* rhombohedral Ge3C [R3m]: GFN1-xTB (tight binding) V/N 18.6 Å³ per atom
* AlB2-type MgB2 [P6/mmm]: r²SCAN V/N 9.5 Å³ per atom [lab value: volume 9.68 Å³/atom (diffraction)]
* tetragonal intermetallic CdAu2Al [P4/mmm]: LDA V/N 16.7 Å³ per atom
* tetragonal AgBO2 [I-42d]: r²SCAN V/N 9.2 Å³ per atom
* rhombohedral La2Ge2Se [R-3m], 6 GPa: mBEEF V/N 23.9 Å³ per atom
* tetragonal iron gold antimonide (FeAu2Sb) [I4/mmm]: SevenNet-l3i5 (machine-learned potential) (remark: not the ground state; doubtful: it relaxed to a cell whose proportions differ from the given one's by over 8%) V/N 18.1 Å³ per atom
* cubic intermetallic InNbCu4 [F-43m]: HISS V/N 14.4 Å³ per atom
* sodalite-type Ca4Al6O13: GGA-PBEsol V/N 14.7 Å³ per atom [lab value: volume 15.12 Å³/atom (diffraction)]
* orthorhombic potassium zirconium fluoride (KZrF5) [Immm], biaxially strained by -1.5% in the (001) plane: GGA-PBEsol V/N 19.7 Å³ per atom [lab value: unstrained KZrF5 (P-1): volume 13.64 Å³/atom (293 K, diffraction)]
* trigonal SrMgS2O8 [P-3m1]: MACE-MPA-0 (machine-learned potential) V/N 13.8 Å³ per atom
* cubic vanadium magnesium selenide (VMg3Se4) [P-43m]: GGA-PBEsol V/N 27.8 Å³ per atom
* cubic intermetallic Co3Ni [Pm-3m]: GGA-PBEsol V/N 10.4 Å³ per atom
* orthorhombic lead mercury tin sulfide (Pb2HgSnS4) [Pmm2]: PET-OMAD-S (machine-learned potential) V/N 23.7 Å³ per atom
* orthorhombic Al2SiO5 [Cmcm]: MACE-MPA-0 (machine-learned potential) V/N 9.5 Å³ per atom [lab value: Al2SiO5 (P-1): volume 9.13 Å³/atom (diffraction)]
* VMo2B2 [P4/mbm]: r²SCAN V/N 10.8 Å³ per atom
* ScInSnAl [Pmmm]: r²SCAN V/N 21.3 Å³ per atom